Calculated properties

Calculations on a (111)-oriented surface of As$_4$Be$_4$Ge [P$\bar{4}$3m, cubic] with DFT-r2SCAN yield a surface energy of 0.6 J/m2.
Calculations on C$_5$Cs$_3$Hf$_6$O$_{10}$Zr$_4$ [Cmcm, orthorhombic] with DFT-r2SCAN yield a magnetic moment of 0.0 μB/atom.
With DFT-r2SCAN, we obtain for the potassium scandium zirconium nitride KSc$_3$Zr$_2$N$_6$ [P$\bar{3}$m1, trigonal] a calculated band gap of 1.1 eV.
With r²SCANh, we obtain for Ge23MoN32 [R-3m] (remark: the magnetic order is undecided) a largest atomic moment of 1.07 μB and a magnetisation of 0.04 T.
Calculations on the (001) surface of Cs2MgGeTe2Se2 [Cc] with r²SCAN+rVV10 yield a semilocal electron affinity of 3.07 eV and a semilocal ionisation energy of 4.63 eV.
Calculations on ZnInGaO4 [P2/m] with DFT-HSE06 yield a calculated least direct gap of 3.35 eV. Experimentally, ZnInGaO4 (R-3m) has a band gap of 3.27 eV (powder, optical gap).
Calculations on the cadmium titanium nitride Cd$_4$Ti$_8$N$_7$ [P$\bar{3}$m1, trigonal] with DFT-PBEsol yield a bulk modulus of 170 GPa.
With the study of doping limits (r²SCAN, against HSE06's band edges), we obtain for the potassium aluminum selenide KAlSe$_2$ [I4/mcm, tetragonal] a p-type doping limit above the valence-band top of -0.32 eV and a n-type doping limit below the conduction-band bottom of 1.49 eV.